Calculations on TaW4 (R-3m) (-1% biaxial strain in the (11-20) plane) with LDA yield a density of states within about 0.2 eV of the Fermi energy of 0.397 states/eV per atom.
Calculations on GaAlB3N5 (R3m) (+0.75% biaxial strain in the (0001) plane) with SevenNet-l3i5 (machine-learned potential) yield a ΔE vs. the undeformed cell of 1.693 meV per atom and a ⟨σ_∥⟩ (tension positive) of 4.472 GPa.
Calculations on PbSrS₂O₈ (P-3m1, trigonal) with MACE-MPA-0 (machine-learned potential) yield a heat of formation of -2.0 eV per atom.
With r2SCAN+rVV10, we obtain for AlTa₂ (P-62m, hexagonal) a cell volume per atom of 17 Å³/atom.
Calculations on RhLaSi (P4/nmm, tetragonal) with r²SCAN (remark: doubtful: it relaxed to a cell whose proportions differ from the given one's by over 8%) yield a heat of formation of -1.0 eV per atom.
With PET-OMAD-S (machine-learned potential), we obtain for ZnPdPtHf (I-4m2, tetragonal) a cell volume per atom of 16 Å³/atom.
With mBEEF, we obtain for Cs₂Sr₂PBi (P4mm, tetragonal) (under biaxial strain of -1.5% in the (100) plane) a ΔE vs. the undeformed cell of 2.825 meV per atom and a ⟨σ_∥⟩ (tension positive) of -0.595 GPa.
Calculations on CaSnSeTe (Pmm2) with r²SCAN yield a theoretical direct band gap of 0.575 eV.
With HSE, we obtain for layered perovskite strontium pyroniobate (Cmc2₁, orthorhombic) a theoretical energy band gap of 4.1 eV. As measured, it has a band gap of 3.9 eV (layered perovskite).
Calculations on SnAg₃ (Pmm2, orthorhombic) with optB88-vdW yield a cell volume per atom of 20 Å³/atom. In the lab, SnAg3 (Pmmn) shows a volume of 18.49 Å³/atom (diffraction).
Calculations on Al₅PBi₂Sb₂ (R3m, rhombohedral) (under biaxial strain of +1.6% in the (0001) plane) with HISS yield a theoretical direct band gap of 0.726 eV, a ΔE vs. the undeformed cell of 5.761 meV per atom and a ⟨σ_∥⟩ (tension positive) of 2.005 GPa.
Calculations on cristobalite-type boron arsenate (under biaxial strain of +2.4% in the (110) plane) with HSE yield a cell volume per atom of 12 Å³/atom. Experimentally, unstrained BAsO4 (I-4) has a volume of 11.26 Å³/atom (diffraction).
With HSE, we obtain for CoPtF6 (R-3) (+1.6% biaxial strain in the (10-10) plane) a maximum local spin moment of 2.743 μB, a ΔE vs. the undeformed cell of 1.606 meV per atom and a ⟨σ_∥⟩ (tension positive) of 1.226 GPa.
Calculations on AgCo₂Ru (P3m1, trigonal) (pressure: 3 GPa) with OFR2 yield a net spin moment of 0.8 μB per atom.
Calculations on hcp Fe (P63/mmc) with TPSS yield a density of states within about 0.2 eV of the Fermi energy of 1.176 states/eV per atom and a ⟨v_F⟩ of 3.684 10⁵ m/s.
With HISS, we obtain for Mg2Ge2P3As (C2) a m_h* (harmonic average over directions) of 0.297 m0, a modulus of rigidity (Hill average) of 37.06 GPa, an aggregate Young's modulus Y (VRH) of 95.26 GPa, a highest phonon frequency at q = 0 for the cell used in the calculation of 401.5 1/cm, a Voigt-Reuss-Hill Poisson ratio ν_VRH of 0.285 and a longitudinal acoustic velocity (polycrystalline average) of 6.059 km/s.